Simulation summary

Compound  Symmetry  System  Theory  Calculated band gap [eV]  measured
triclinic Mg2V2O7  -  uniaxially strained by +0.8% along [100]  HISS  5.00  -
hexagonal LuNiAs  P6_3/mmc  -  vdW-DF-cx  0.00  -
post-perovskite MgGeO3  Cmcm  uniaxially strained by +1.5% along [010]  r²SCAN50  8.26  unstrained MgGeO3 (Pbca): optical gap 5.68 eV (polycrystal, 295 K, diffuse reflectance)
tetragonal In3AlBi4  P-4m2  -  HSE06  0.00  -
rhombohedral Cs2K2ZnP2  R-3m  (11-20) in-plane biaxial strain of -0.75%  HSEsol  1.54  -
tetragonal Ga3P2As  I-4m2  -3% (001) biaxial strain, out-of-plane dimension fixed  DD-r²SCANH  1.91  -
CdZn3Te4  R3m  +4.5% uniaxial strain along [11-20]  WC  0.86  -
α-FeSi2  -  -2.4% (001) biaxial strain, out-of-plane dimension fixed  HISS  0.00  unstrained FeSi2 (β, Cmce): band gap 0.86 eV (quasidirect)
orthorhombic Ca3Mg4Ag2La3  Imm2  -  HISS  0.00  -
rhombohedral Y2In2GaN5  R-3m  -  HISS  3.24  -
tetragonal Ti4CoAg  P4/mmm  -  r2SCAN  0.00  -
monoclinic HgSbP  Cm  uniaxially strained by +1.6% along [010]  HSE12s  0.00  -
monoclinic SnSe2  P2_1  -  HISS  2.33  SnSe2 (P-3m1): band gap 1.02 eV
monoclinic TiNbC  Cm  -  r2SCAN  0.00  -
Rh4Sn3Pb5  P-43m  +2.4% uniaxial strain along [110]  HSE06  0.00  -
Sc2Zr2CoNiZn2  I4mm  -  HSE06  0.00  -